First-principles data

Cd3Zn5S8 in P3m1 (+1% uniaxial strain along [1-100]) was studied in Stillinger-Weber (force field), where its mean atomic volume equals 22 Å³ per atom.
RhPt₂ in P-3m1 (+0.75% (0001) biaxial strain) was studied in CHGNet 0.3.0 (machine-learned potential), where its mean atomic volume equals 15 Å³ per atom.
Within PBEsol, Ba₂SrHf₃O₉ in P4/mmm is found to have a mean atomic volume of 14 Å³ per atom.
Si₂CGe in P3m1 (+1% (10-10) biaxial strain) was studied in LDA, where its mean atomic volume equals 15 Å³ per atom.
Within PBEsol, Sn5Bi3 in R3m is found to have a mean atomic volume of 30 Å³ per atom.
Experimentally, unstrained Fe (Im-3m) has a volume of 11.64 Å³/atom (10 K, diffraction). Fe (iron) in Fm-3m (+0.8% (001) biaxial strain) was studied in PBEsol (remark: doubtful), where its mean atomic volume equals 10 Å³ per atom.
Hf₄AlN₃ in P6₃/mmc was studied in PET-OMat-S (machine-learned potential), where its mean atomic volume equals 14 Å³ per atom.
Cd₅Zn₂SSe₆ in R3m was studied in MACE-MPA-0 (machine-learned potential), where its mean atomic volume equals 28 Å³ per atom.
Experimentally, Eu2Si5N8 (Pmn21) has a volume of 12.11 Å³/atom (293 K, diffraction). Eu₂Si₅N₈ in Pmn2₁ was studied in PBE+U, where its mean atomic volume equals 12 Å³ per atom.
Experiment gives unstrained ZnO (P63mc) a volume of 11.90 Å³/atom (293 K, diffraction). Within Tersoff (force field), wurtzite ZnO in P63mc (+1% uniaxial strain along [11-20]) is found to have a mean atomic volume of 12 Å³ per atom.
Experimentally, CrN (Fm-3m) has a volume of 8.92 Å³/atom (diffraction). rock salt chromium nitride was studied in PBE (remark: not the ground state; doubtful), where its mean atomic volume equals 9 Å³ per atom.
ZrTiO4 in Pmc21 was studied in SevenNet-0 (machine-learned potential), where its mean atomic volume equals 19 Å³ per atom.
Within PET-OMat-S+D3(BJ) (machine-learned potential), LiCO₂ in P2₁/c is found to have a mean atomic volume of 9 Å³ per atom.
In experiments on unstrained TiO2 (P42/mnm), the volume is 10.39 Å³/atom (300 K, diffraction). Within PET-MAD-S 1.6 (machine-learned potential), TiO2 in Fd-3m (-2.4% uniaxial strain along [001]) is found to have a mean atomic volume of 24 Å³ per atom.
Ga₂GeSiO₇ in Cm was studied in PBEsol, where its mean atomic volume equals 11 Å³ per atom.
In experiments on unstrained CdS (F-43m), the volume is 24.81 Å³/atom (diffraction). CdS in P3m1 (+1.5% biaxial strain in the (0001) plane) was studied in PET-OMat-S (machine-learned potential), where its mean atomic volume equals 27 Å³ per atom.
Within PBEsol, ordered Hf₀.₅Zr₀.₅SnSe₄ in C2 (-2% (010) biaxial strain) is found to have a mean atomic volume of 30 Å³ per atom.
Within PET-OMAD-S (machine-learned potential), PbSiGe₂ in Pmm2 (under uniaxial strain of +4.5% in the [100] direction) is found to have a mean atomic volume of 27 Å³ per atom.
CsBaSb₄ in Pm (-1% (100) biaxial strain) was studied in revPBE+D3(BJ), where its mean atomic volume equals 38 Å³ per atom.
Experiment gives HfIr3 (Pm-3m) a volume of 15.13 Å³/atom (diffraction). Within PBEsol, HfIr₃ in Pm-3m is found to have a mean atomic volume of 15 Å³ per atom.
Within r²SCAN, Ta2W2CN3 in Imm2 (+1.2% uniaxial strain along [100]) is found to have a mean atomic volume of 11 Å³ per atom.
Within rev-vdW-DF2, SnPb₃O₄ in I4mm (-1.2% (001) biaxial strain) is found to have a mean atomic volume of 20 Å³ per atom.
VMoN₂ in P-3m1 was studied in revPBE, where its mean atomic volume equals 10 Å³ per atom.
Hf₂ZrSiO₈ in I-4m2 was studied in SevenNet-0 (machine-learned potential), where its mean atomic volume equals 12 Å³ per atom.
CePdGa6 in P4/mmm (-3% biaxial strain in the (100) plane) was studied in SevenNet-0 (machine-learned potential), where its mean atomic volume equals 19 Å³ per atom.
CdSiCS in P3m1 was studied in MACE-MPA-0 (machine-learned potential), where its mean atomic volume equals 19 Å³ per atom.
As measured, Ba2YbSbO6 (Fm-3m) has a volume of 14.65 Å³/atom (diffraction). Ba₂YbSbO₆ in Fm-3m was studied in MACE-MPA-0+D3(BJ) (machine-learned potential), where its mean atomic volume equals 15 Å³ per atom.
Within LDA, Al5BN3P3 in Cm (at 3 GPa) is found to have a mean atomic volume of 13 Å³ per atom.
Within MACE-MPA-0 (machine-learned potential), HfTiN in Pmn2₁ is found to have a mean atomic volume of 14 Å³ per atom.
Within MACE-MPA-0 (machine-learned potential), Pb₂MgFeO₄ in Pmmm is found to have a mean atomic volume of 15 Å³ per atom.
Within PBE+D3(BJ), ordered GaSe₀.₇₅S₀.₂₅ in P3m1 (-1% (0001) biaxial strain) is found to have a mean atomic volume of 23 Å³ per atom.
Cu₂NF in P-4m2 (at 15 gigapascals) was studied in PBEsol, where its mean atomic volume equals 10 Å³ per atom.